Simulation summary

compound, space group, case, functional, band gap by G0W0 from HSE06 [eV], least direct gap within one spin by G0W0 from HSE06 [eV], splitting of the conduction edge between the spins by G0W0 from HSE06 [eV], splitting of the valence edge between the spins by G0W0 from HSE06 [eV], experiment
orthorhombic nickel(II) selenate, "Cmcm, #63", start: HSE06, G₀W₀@HSE06, 5.67, 6.06, 0.00, 0.00, -
spinel MnFe2O4, Fd-3m, start: HSE06, G₀W₀@HSE06, 2.36, 2.36, 2.07, 1.06, "MnFe2O4 (Fd-3m): optical gap 1.5 eV (nanostructure, 6 nm, diffuse reflectance)"